Crystal	Symmetry	Theory	Result	lab value
selenium	C222_1	hybrid DFT (HSE06)	calculated smallest direct gap 2.27 eV; calculated Eg^SOC 1.99 eV	Se (P3221): smallest direct gap 1.95 eV (at an unstated temperature); Se (hexagonal tellurium structure): band gap 1.8 eV (298 K)
Rb2TaOF5	I4mm	hybrid DFT (HSE06)	calculated smallest direct gap 7.13 eV; calculated Eg^SOC 7.08 eV; calculated direct band gap with SOC 7.08 eV	-
RbTlFe2Cl8 (rubidium thallium iron chloride)	C2/m	hybrid DFT (HSE06)	calculated smallest direct gap 3.39 eV; calculated Eg^SOC 3.31 eV	-
NaAlF5 (sodium aluminum fluoride)	C2/c	hybrid DFT (HSE06)	calculated smallest direct gap 0.81 eV	-